{"formula": "MgHfTa2N4(011) surface", "sg": "Pmma, orthorhombic", "xc": "r²SCAN", "surface energy [J/m2]": 2.43}
{"formula": "Y2Rh3AuHg2", "sg": "Cmmm, orthorhombic", "xc": "r2SCAN+rVV10", "energy of formation [eV/atom]": -0.62}
{"formula": "GaSnO2", "sg": "P-3, trigonal", "xc": "r2SCAN+rVV10", "density [g/cm³]": 5.91, "energy above competing phases [meV/atom]": 77, "cohesive energy [eV/atom]": 4.68, "states at Fermi level [per eV per atom]": 0.08}
{"formula": "AgInZrTe4", "sg": "P4/nmm", "xc": "r2SCAN+rVV10", "energy of formation [eV/atom]": -0.42}
{"formula": "ScNi2Pd4", "sg": "Cmmm", "xc": "PBEsol", "shear modulus [GPa]": 69, "Young's modulus [GPa]": 184}
{"formula": "CsK2NaGe2Si2", "sg": "Pnma, orthorhombic", "xc": "r²SCAN", "volume [Å³/atom]": 33.0}
{"formula": "Bi2CuCoO6", "sg": "C2/c", "xc": "r2SCAN+U+rVV10", "net moment [μB/atom]": 0.00}
{"formula": "HgMoS2", "sg": "R3m, rhombohedral", "xc": "r2SCAN+rVV10", "volume [Å³/atom]": 20.1}
{"formula": "CoBe3O", "sg": "P-4m2, tetragonal", "xc": "r²SCAN", "energy of formation [eV/atom]": -1.27}
{"formula": "MnPdGa", "sg": "P6_3/mmc, hexagonal", "xc": "r²SCAN", "largest atomic moment [μB]": 4.02, "magnetisation [T]": 1.06, "size of the spin polarisation at Fermi level [%]": 0.00, "lead of parallel spins over the best other order [meV per magnetic atom]": 21}
{"formula": "Hf3O4", "sg": "P21", "xc": "r²SCAN", "volume [Å³/atom]": 13.1}
{"formula": "Fe2Pd3Al6", "sg": "P-3m1, trigonal", "xc": "r²SCAN", "volume [Å³/atom]": 14.3}
{"formula": "Sr3NiZn2Sb4", "sg": "P-1, triclinic", "xc": "r²SCAN", "volume [Å³/atom]": 28.3}
{"formula": "LiCd2InTe4(110) surface", "sg": "I-42m, tetragonal", "xc": "r²SCAN", "surface energy [J/m2]": 0.30}
{"formula": "ScGaSiO5", "sg": "Pnnm", "xc": "r²SCAN", "net moment [μB/atom]": 0.00}
{"formula": "Li16Ba3Te11", "sg": "R-3m, rhombohedral", "xc": "r2SCAN+rVV10", "theoretical band gap [eV]": 2.37}
{"formula": "SrLa2MnO6", "sg": "Cmcm, orthorhombic", "xc": "r2SCAN+U", "net moment [μB/atom]": 0.00}
{"formula": "cobalt monophosphide", "sg": "P6_3/mmc, hexagonal", "xc": "r2SCAN+rVV10", "density [g/cm³]": 6.40, "cohesive energy [eV/atom]": 4.70, "states at Fermi level [per eV per atom]": 0.491, "lab value": "CoP (Pnma): density = 6.402 g/cm³ (x-ray)"}
{"formula": "NbC", "sg": "P63/mmc", "case": "no spin", "xc": "r²SCAN", "volume [Å³/atom]": 11.4, "lab value": "NbC (Fm-3m): volume = 11.16 Å³/atom (diffraction)"}
{"formula": "ZnGaSi2P4", "sg": "P2_1/m, monoclinic", "xc": "r2SCAN+rVV10", "energy of formation [eV/atom]": -0.29}
{"formula": "MgMnScO4", "sg": "P2_12_12_1, orthorhombic", "xc": "r2SCAN+U", "remark": "the magnetic order is undecided", "largest atomic moment [μB]": 4.02, "magnetisation [T]": 0.59, "lead of parallel spins over the best other order [meV per magnetic atom]": 1}
{"formula": "Cr3Al2Ge(01-12) surface", "sg": "P-3m1, trigonal", "xc": "r²SCAN", "work function [eV]": 4.54}
{"formula": "antiperovskite Sr3BiN", "case": "temperature: 900, bands: hse06, doping: 20", "xc": "Boltzmann transport at a constant relaxation time (r2SCAN's bands fitted to HSE06's, with spin-orbit coupling)", "Seebeck coefficient with 10²⁰ electrons per cm³ at 900 K from the bands alone [μV/K]": -194, "conductivity mass with 10²⁰ electrons per cm³ at 900 K [mₑ]": 0.38, "complexity factor with 10²⁰ electrons per cm³ at 900 K": 2.2, "peak power factor with electrons at 900 K for 10 fs [μW/(cm K²)]": 32.6, "peak power factor with electrons at 900 K for 10 fs along the best axis [μW/(cm K²)]": 32.6, "ratio of the best axis's peak power factor with electrons at 900 K to the worst axis's at that doping": 1.0}
{"formula": "LiZnAsSe4(100) surface", "sg": "I-4, tetragonal", "xc": "r²SCAN", "surface energy [J/m2]": 0.29}